Calculations on TaNbMo2 (Pmmm) (-3% biaxial strain in the (010) plane) with WC yield a density of states N(E) averaged over approximately E_F ± 0.2 eV of 0.660 states/eV per atom and a mean Fermi velocity ⟨v_F⟩ of 6.980 10⁵ m/s. With r²SCAN, we obtain for monoclinic PbHg2ZnSe4 (Pm) a density of states N(E) averaged over approximately E_F ± 0.2 eV of 0.061 states/eV per atom. Calculations on HgLi2AcBi2 (P-3m1) with SCAN yield a density of states N(E) averaged over approximately E_F ± 0.2 eV of 0.388 states/eV per atom. Calculations on trigonal CaCd5As4 (P-3m1) with SCAN yield a density of states N(E) averaged over approximately E_F ± 0.2 eV of 0.120 states/eV per atom. Calculations on tetragonal La2PdZnAs2O2 (P-4m2) with r²SCAN yield a density of states N(E) averaged over approximately E_F ± 0.2 eV of 0.443 states/eV per atom. Calculations on monoclinic La3Zn2In4 (C2/m) with GGA-PBEsol yield a density of states N(E) averaged over approximately E_F ± 0.2 eV of 0.711 states/eV per atom. Calculations on cubic Ta3Os (Pm-3n) (+0.75% uniaxial strain along [110]) with HSE yield a density of states N(E) averaged over approximately E_F ± 0.2 eV of 0.452 states/eV per atom. With SOGGA, we obtain for monoclinic Ti3V2N4 (C2/m) a density of states N(E) averaged over approximately E_F ± 0.2 eV of 0.315 states/eV per atom. Calculations on D03 Fe3Ge (spins ferromagnetic) with mBEEF yield a density of states N(E) averaged over approximately E_F ± 0.2 eV of 0.791 states/eV per atom, a mean Fermi velocity ⟨v_F⟩ of 3.568 10⁵ m/s, a spin polarization ratio near the Fermi energy of -48.50 % and a largest local magnetic moment (spin contribution) of 2.579 μ_B. In the lab, Fe3Ge (Pm-3m) shows an ordered moment of 2.2 μB (for Fe, by magnetisation measurements). Calculations on tetragonal Sc5Co4In (P4/mmm) with r²SCAN (remark: doubtful) yield a density of states N(E) averaged over approximately E_F ± 0.2 eV of 0.338 states/eV per atom and a spin polarization ratio near the Fermi energy of 17.53 %. With DFT-LDA, we obtain for alpha-molybdenum diboride (P6/mmm) (+0.5% uniaxial strain along [1-100]) a density of states N(E) averaged over approximately E_F ± 0.2 eV of 0.474 states/eV per atom, a mean Fermi velocity ⟨v_F⟩ of 6.662 10⁵ m/s, an E(ε) − E(0) of 0.356 meV/atom and a uniaxial stress σ (positive in tension) of 2.489 GPa. With r²SCAN, we obtain for rhombohedral Ti6NO (R-3) a density of states N(E) averaged over approximately E_F ± 0.2 eV of 0.530 states/eV per atom. With TPSS, we obtain for trigonal Sc3Sb2Te (P-3m1) (on the lattice of Y3Sb2Te) a density of states N(E) averaged over approximately E_F ± 0.2 eV of 0.460 states/eV per atom. Calculations on trigonal Ti3S4SeTe (P3m1) with HSE06+D3(BJ) yield a density of states N(E) averaged over approximately E_F ± 0.2 eV of 0.210 states/eV per atom. Calculations on orthorhombic In2B2NAs3 (Amm2) with rVV10 yield a density of states N(E) averaged over approximately E_F ± 0.2 eV of 0.433 states/eV per atom. With HSE, we obtain for orthorhombic NbMoRuIr5 (Pmm2) a density of states N(E) averaged over approximately E_F ± 0.2 eV of 0.293 states/eV per atom.